Calculated properties

ordered Ba0.5Sr0.5ZrO3 in Amm2 by GGA-PBEsol (remark: doubtful) => hole effective mass (harmonic mean over directions) 1.312 m_e
Sr2Zr2Ir4Ga in C2/m by r2SCAN meta-GGA => density of electronic states g(E) within roughly 0.4 eV on either side of the Fermi level 0.555 states/eV per atom
1T-HfSe2 in P-3m1 by LDA (VWN) (remark: doubtful: the gap is so narrow that the bands may be crossed or inverted) => calculated E_g (direct) 1.253 eV [expt.: smallest direct gap = 2.02 eV (1T, reflectivity)]
molybdenum diphosphide in C2/m by GGA-PBEsol => density of electronic states g(E) within roughly 0.2 eV on either side of the Fermi level 0.223 states/eV per atom
CsCNO (1 0 0) surface in Pnma, 3.9 Å film by MACE-MPA-0 (machine-learned potential) => surface energy σ 0.20 J/m²
TaMoC2 in P-6m2, Ta-site Nb, 11.1% Nb by r2SCAN meta-GGA => density of electronic states g(E) within roughly 0.4 eV on either side of the Fermi level 0.481 states/eV per atom
BiAuO3 in Ama2, O-site N (1-fold site), 8.33% N by GGA-PBEsol => calculated max. energy gap near E_F 0.582 eV, calculated energy separation between the highest filled and lowest empty states 0.000 eV
ordered Si0.5Ge0.5 in P3m1 by GGA-PBEsol => calculated max. energy gap near E_F 0.267 eV, calculated energy separation between the highest filled and lowest empty states 0.267 eV [expt.: Si0.5Ge0.5 (alloy, amorphous): optical gap = 1.45 eV (film, hydrogenated a-Si,Ge:H, about 50 at.% Ge, glow discharge, Tauc plot)]
NaCl-type lutetium monosulfide (1 1 0) surface, 11.3 Å film by PBE+D3(BJ) (remark: doubtful) => density of electronic states g(E) within roughly 0.2 eV on either side of the Fermi level 0.466 states/eV per atom
Y2GeMoS8 in I-4m2 by GGA-PBEsol => unit-cell edge length a 8.904 angstrom, c 7.337 angstrom, mass per unit volume 3.442 g cm⁻³, average distance from each atom to its closest neighbor 2.295 angstrom, Y–neighbour distance averaged over the 8 closest atoms 2.807 angstrom
PdAuSn8 in C222 by MACE-MPA-0 (machine-learned potential) => enthalpy of formation -0.16 eV per atom
Li5Sn2 in R-3m, (0001) surface, 19.8 Å film by GGA-PBEsol => density of electronic states g(E) within roughly 0.2 eV on either side of the Fermi level 0.353 states/eV per atom